First-principles data

tetragonal Cu4In3Ga5 in P4/mbm | DFT (PBEsol) | total magnetic moment per atom: 0.00 Bohr magnetons per atom
Ti12O23(O2) in C2/m | r2SCAN meta-GGA | modulus of rigidity (G): 68 GPa | Young's modulus: 182 GPa
tetragonal Ag2BeSiTe4(1 1 0) slab in I-4 | r2SCAN meta-GGA | surface energy γ: 0.42 J/m²
monoclinic Bi2O2(SO4) in C2/c | HSE06 hybrid DFT | calculated Eg (direct): 4.33 eV
cubic iridium(III) fluoride in Im-3 | r²SCAN+rVV10 | crystal density: 8.06 g/cm³ | decomposition energy (negative if stable): 55 meV/atom | cohesive energy: 4.05 eV per atom
aluminium arsenide(1 1 0) slab | RPBE | chlorine adsorption energy calculated with the RPBE functional: -0.39 eV
monoclinic bismuth(III) arsenate in P2_1/m | r2SCAN meta-GGA | bulk modulus K: 49 GPa
tetragonal Mn2Co4AlSb in I4_1/amd | r2SCAN meta-GGA | total magnetic moment per atom: 1.25 Bohr magnetons per atom
Cs2LaPd5As2 in Cmcm | r2SCAN meta-GGA | modulus of rigidity (G): 13 GPa | Young's modulus: 35 GPa
orthorhombic LiMnVO4 in Cmcm | r²SCAN+U | total magnetic moment per atom: 0.00 Bohr magnetons per atom
MoPd2 in P2/m | r2SCAN meta-GGA | bulk modulus K: 220 GPa
rhombohedral Lu27In7ZrN35(01-15) slab in R3 | r2SCAN meta-GGA | surface energy γ: 2.27 J/m²
triclinic Al6HfTcSi16O42(O2)3 in P1 | r²SCAN+rVV10 | formation energy from the elements: -2.88 eV per atom
CdSiP2 in Pna21 | r2SCAN meta-GGA | total magnetic moment per atom: 0.00 Bohr magnetons per atom
cubic Nb2N3 in Ia-3 | r2SCAN meta-GGA | bulk modulus K: 263 GPa; vs observed: Nb2N3 (Pnma): bulk modulus = 300 GPa (compression in a diamond anvil cell)
monoclinic YCuO2 in P2_1/m | r²SCAN+U | bulk modulus K: 112 GPa